Crystal  Space group  System  Functional  Remark  Calculated energy gap [eV]  expt.
NaHF2  R-3m, #166  -  PBEsol+D3(BJ)  -  7.0  -
HfTa2C3  P-3m1  -0.5% uniaxial strain along [1-100]  PBEsol  -  0.0  -
titanite (TiCaSiO5)  C2/c, #15  +3% biaxial strain in the (100) plane  PBEsol  -  2.9  -
beta-PbLi  Pm-3m, #221  -  revPBE+D3(BJ)  -  0.0  -
Sn3GeO4  Cm, #8  -  LDA  -  1.3  -
Hf2ZrGeO8  P2/m  -1.5% biaxial strain in the (001) plane  HSE06@PBE  -  4.5  -
rock-salt LiF  -  -  GW (G0W0 from PBE)  -  14.3  band gap = 14.2 eV (bulk)
HfSrS3  P4mm, #99  -  GW (G0W0 from PBE)  -  1.5  -
Hf3ZrS4Se4  P3m1  +2.4% biaxial strain in the (0001) plane  HSE06@PBE  -  1.5  -
Mg2GaAl3O8  C2/m  -2.4% biaxial strain in the (100) plane, other dimensions held  HSE06@PBE  -  6.0  -
zinc-blende SnC  F-43m, #216  -  GW (G0W0 from PBE)  -  1.3  -
Cd4SeSTe2  Pm, #6  +2.4% biaxial strain in the (001) plane  LDA  -  0.0  -
cubic ThO2  -  -  LDA  -  4.3  band gap = 6.0 eV (fluorite)
PdNa2F6  Fm-3m, #225  -  PBEsol  -  2.0  -
In2Al3BN6  P3m1  on the lattice of Ga2Al3BN6  PBE  -  0.4  -
rock-salt RbF  Fm-3m  -  GW (G0W0 from LDA)  -  9.1  band gap = 10.3 eV (rock salt, mostly low-temperature values)
ZrOTe  F-43m, #216  -  WC  -  0.5  -
In2PSb  Cm, #8  -1.5% biaxial strain in the (001) plane  MS2  -  0.0  -
TaO2F  P4/mmm, #123  -1.2% uniaxial strain along [001]  mBJ  -  3.1  unstrained TaO2F (Pm-3m): optical gap = 4.1 eV (powder, diffuse reflectance)
TiHfPbCaO6  Pm, #6  at 6 GPa  HSE06  -  3.6  -
ZnHgCdS3  P3m1, #156  +2.25% shear strain between [1-100] and [11-20]  PBEsol  -  0.5  -
BaSrTi2O6  Fm-3m  -4.5% biaxial strain in the (001) plane  HSE06  -  3.1  Ba0.5Sr0.5TiO3 (alloy, Pm-3m): optical gap = 3.96 eV (film)
Cd2CaPbO4  P4/mmm, #123  -  r2SCAN+rVV10  doubtful: the gap is so narrow that the bands may be crossed or inverted  0.1  -
GeBiSbTe4  R-3m, #166  at 8 GPa  PBEsol  -  0.0  GeBiSbTe4 (trigonal, R-3m) at ambient pressure: band gap = 0.2 eV